Simulation summary

1. GaNbO2Se2, nanosheet: r²SCAN (remark: doubtful) ionisation energy 5.61 eV
2. TiPtS2Se2 (P-3m1): WC N(E) within ~0.2 eV of EF 0.238 states/eV per atom
3. wurtzite GaSb, -3% biaxial strain in the (10-10) plane: PET-OMAD-S (machine-learned potential) (remark: without LO-TO splitting) ω_max(Γ) 226 cm-1 [experimental value: unstrained GaSb (zinc blende, F-43m): highest zone-centre phonon = 225.6 cm⁻¹ (Raman scattering)]
4. rutile WO2: PBEsol lattice parameter a 4.955 angstrom, length of lattice vector c 2.670 angstrom, ρ_calc 10.94 g/cm3, mean nearest-neighbour distance 1.964 angstrom [experimental value: WO2 (monoclinic, P21/c): density = 10.8 g/cm³ (298 K)]